C6H4F3N (P212121): theory against experiment

Volume. In the lab it is 10.79 Å³/atom (200 K, diffraction). Calculations give 9.99 Å³/atom with r²SCAN+rVV10.